compound & symmetry & case & method & remark & result & lab value \\
\hline
Mg2LaPd & Cmcm & Al substituting for Mg, 1 in 12 & optB88-vdW & - & mean density of states in a window of roughly ±0.4 eV centred on E$_{F}$ 0.548 states/eV per atom & - \\
Zr$_{2}$Si & No. 140 & point defect $\mathrm{Nb_{Si}}$, 1 out of 8 & r²SCAN+SOC & - & mean density of states in a window of roughly ±0.4 eV centred on E$_{F}$ 0.683 states/eV per atom & - \\
ferroelectric LiTaO$_{3}$ & No. 161 & point defect $\mathrm{Be_{Li}}$, 1 out of 8 & mBJ & doubtful & total spin moment m$_{s}$ of the cell 0.377 Bohr magnetons; largest local spin magnetic moment μ$_{spin}$ 0.115 Bohr magnetons & - \\
YSeO3F & P21/c & H substituting for O (3-fold site), 1 in 12 & HSE06 & - & calculated maximum gap around the Fermi energy 1.752 eV; calculated energy gap between occupied and unoccupied states 1.752 eV; total spin moment m$_{s}$ of the cell 1 Bohr magnetons & - \\
BaTiO3 & C2221 & As substituting for O (site 5 of 5), 1 in 18 & PBEsol & doubtful: the cell isn't fully relaxed & energy of substitution 7.16 eV & - \\
Ba$_{3}$Zr$_{2}$PbO$_{9}$ & No. 164 & - & PBEsol & - & conduction-band effective mass 0.64 m0 & - \\
Pd$_{2}$P(110) surface & No. 225 & thickness t = 10.0 Å & HSE06 & doubtful: it includes the strain energy of another functional's geometry & surface energy γ 0.73 J m⁻² & - \\
CaAg$_{2}$Ge$_{2}$ & No. 69 & - & MS-PBEl & - & calculated bandgap energy 0.00 eV & - \\
Al$_{2}$GaB$_{3}$N$_{6}$ & No. 157 & - & MACE-MPA-0 (machine-learned potential) & - & formation energy per atom -0.79 eV atom⁻¹ & - \\
La$_{8}$AsSe$_{4}$S$_{3}$ & No. 166 & point defect $\mathrm{Sr_{La}}$ (next to 3 S and 3 Se), 1 out of 16 & rMS-RPBEl & - & mean density of states in a window of roughly ±0.4 eV centred on E$_{F}$ 0.484 states/eV per atom & - \\
Nb$_{4}$ZnSnC$_{2}$(11$\bar{2}$0) surface & No. 187 & thickness t = 7.9 Å & r2SCAN & - & work function φ 3.74 eV & - \\
In$_{2}$AlP$_{3}$ & No. 6 & neutral point defect $\mathrm{P_{Al}}$ (site 2 of 2), 24-atom simulation cell & r2SCAN & - & avg. 1NN radial relaxation around the defect (+ outward, − inward) 0.013 Å; maximum atomic displacement in the host lattice 0.112 Å & - \\
FeCo3Si4 & R3 & neutral Fe vacancy, 32-atom cell & PBEsol+DMFT & - & largest local d moment surviving at long times in the paramagnet 0.300 Bohr magnetons; instantaneous d-shell moment (maximum over sites) 1.622 Bohr magnetons & - \\
Bi$_{2}$SO$_{6}$(001) surface & No. 15 & thickness t = 11.7 Å & PBEsol & - & VBM depth below vacuum 5.79 eV & - \\
α-Cu$_{3}$V$_{2}$O$_{8}$ & No. 2 & point defect $\mathrm{Te_{V}}$, 1 out of 4 & HSE06 & doubtful: it includes the strain energy of another functional's geometry & energy of substitution 6.92 eV & - \\
WV2O6 & P42/mnm & - & HSE06 & doubtful: it includes the strain energy of another functional's geometry & formation energy per atom -2.50 eV atom⁻¹ & - \\
Mg$_{3}$CdZn$_{4}$O$_{8}$ & No. 156 & neutral point defect $\mathrm{Zn_{Mg}}$ (site 2 of 3), 48-atom supercell, referenced to the pure elements & HSE06 & doubtful: it includes the strain energy of another functional's geometry & ΔE$_{f}$ 2.30 eV & - \\
ordered CdS$_{0.4}$Se$_{0.6}$(100) surface & No. 5 & thickness t = 14.2 Å & LDA & - & electron affinity (EA) 5.14 eV & - \\
Ta$_{2}$RuAl$_{3}$ & No. 194 & neutral point defect $\mathrm{Ta_{Ru}}$, 36-atom simulation cell & HISS & - & mean density of states in a window of roughly ±0.4 eV centred on E$_{F}$ 0.464 states/eV per atom & - \\
BaPtAl2 & R3m & (11-20) surface, 6.5 Å film & PBEsol & - & work function φ 3.10 eV & - \\
Ca$_{2}$Ta$_{2}$NiPd$_{11}$ & No. 139 & - & MACE-MPA-0 (machine-learned potential) & - & formation energy per atom -0.48 eV atom⁻¹ & - \\
Li$_{2}$CN$_{2}$ & No. 139 & - & r2SCAN & - & volume per atom 11.6 Å³ per atom & volume 11.78 Å³/atom (diffraction) \\
Ba$_{3}$In$_{2}$Sn$_{3}$ & No. 63 & - & HSE06 & - & K$_{0}$ 31 GPa & - \\
LaTl$_{5}$S$_{4}$ & No. 2 & neutral point defect $\mathrm{O_{i}}$, 30-atom supercell, referenced to the pure elements & PBEsol & - & ΔE$_{f}$ -0.45 eV & - \\